Calculated properties

Crystal; Symmetry; Case; Theory; Remark; Result; measured
BaHfN2; P4/nmm; (001) slab, atoms: as cut; r2SCAN+rVV10; -; "semilocal ionization energy 2.52 eV; semilocal EA 0.91 eV"; -
millerite (nickel(II) sulfide); R3m; no spin; r²SCAN; -; "shear modulus 67.1 GPa; elastic modulus 172 GPa"; -
Ru8ZnGa23; C2/m; -; r²SCAN; -; volume per atom 18 A^3/atom; -
BHfIn; C2/m; -; r2SCAN+rVV10; -; volume per atom 16 A^3/atom; -
In2S6Ta3; P-62m; -; r2SCAN+rVV10; -; volume per atom 21 A^3/atom; -
Mg2Te3Zn; Cmc21; (110) slab; r²SCAN; -; surface energy per unit area 0.3 J/m²; -
CdGaPS; R3m; -; r2SCAN+rVV10; -; volume per atom 22 A^3/atom; -
CuGe2Ti2Zn; Pmn21; (120) slab, slab: large; r²SCAN; -; H adsorption energy (r2SCAN) -0.32 eV; -
GeScTe3; P-31m; -; HSE; -; "calculated min. direct gap 1.46 eV; calculated SOC-corrected band gap 0.74 eV"; -
Al3Sc2W; Cmcm; -; r²SCAN; -; volume per atom 18 A^3/atom; -
CaCd2O4Zn; R-3m; (01-18) slab; r²SCAN; -; surface energy per unit area 0.7 J/m²; -
Ca2Mg8NaRh4; I4/mmm; (301) slab; r²SCAN; perhaps lowered by a distortion; surface energy per unit area 0.9 J/m²; -
V2O5 (vanadium(V) oxide); P4/n; -; r²SCAN; -; "Fröhlich coupling constant for electrons 2.75; large electron polaron binding energy 224.6 meV; electron large-polaron effective mass 3.799 m₀; Fröhlich α_h 4.39; E_b of the large hole polaron 376.6 meV; hole large-polaron effective mass 15.286 m₀"; -
Al10Si2Sr3; C2/m; (101) slab; r²SCAN; -; surface energy per unit area 0.7 J/m²; -
La3O12Sc5; Pm; (010) slab; r²SCAN; -; surface energy per unit area 1.3 J/m²; -
Co2O4Pd; P-3m1; (0001) slab; r²SCAN; -; surface energy per unit area 0.1 J/m²; -
GaMnO3; P21; -; HSE; -; calculated bandgap 2.6 eV; -
Hg8GaGe2AsTe16; P-4; -; r2SCAN+rVV10; -; formation energy -0.1 eV per atom; -
Be3O4Zn; I-42m; -; r2SCAN (on a learned potential's structures, which DFT didn't relax again where its forces were small, with any size correction from that potential's own relaxations); -; E_m (O vacancy, 3D) 1.79 eV; -
alpha-copper(II) orthovanadate; P-1; (011) slab; r2SCAN+U; -; surface energy per unit area 0.7 J/m²; -
CoMn2Sn; Imm2; (112) slab; RPBE; relaxed again to an a axis 9% longer than its try's; N adsorption energy (RPBE) -0.67 eV; -
β-gallium selenide; -; -; HSE06+D3; -; volume per atom 24 A^3/atom; volume 24.13 Å³/atom (diffraction)
Zn2NiO4; P4122; -; r²SCAN; -; "ρ 6.01 g cm⁻³; energy relative to competing phases -5 meV per atom; cohesive energy 4.06 eV per atom"; -
Eu6ClF13; P21/c; -; r²SCAN; the magnetic order is undecided; "highest magnetic moment on any atom 6.58 μ_B; magnetization 1.56 T; spin polarization ratio at the Fermi energy (absolute value) 100 %; E(lowest non-FM order) − E(FM) 0.0 meV per magnetic atom"; -
CaGa2O4; Pna21; -; HSE; -; "calculated min. direct gap 4.87 eV; calculated SOC-corrected band gap 4.86 eV"; -
FeGaLa2O6; R32; -; HSE; -; "highest magnetic moment on any atom 3.98 μ_B; magnetization 0.00 T; E(lowest non-FM order) − E(FM) -123 meV per magnetic atom"; -
Bi5Nb2O54Ta15Ti2; P1; -; r2SCANh; -; volume per atom 12 A^3/atom; -
beta-B2HfO5; -; -; r²SCAN; -; "electronic contribution to the dielectric constant 3.78; wavenumber of the lowest optical phonon at the Γ point 114 cm^-1; highest zone-centre vibrational frequency including the LO shift 1314 cm^-1"; -
As2Sr5Te2; Cmcm; -; r2SCAN+rVV10; -; net magnetic moment μ 0.0 μB per atom; -
Se3Si2Te; P42nm; -; r2SCAN+rVV10; -; net magnetic moment μ 0.0 μB per atom; -
K2Si7As6; C2/m; -; r2SCAN+rVV10; -; "shear modulus 16 GPa; elastic modulus 41 GPa"; -
monoclinic copper germanium sulfide; -; -; HSE; -; calculated bandgap 1.4 eV; band gap 1.65 eV (powder, 295 K, quantum-efficiency edge)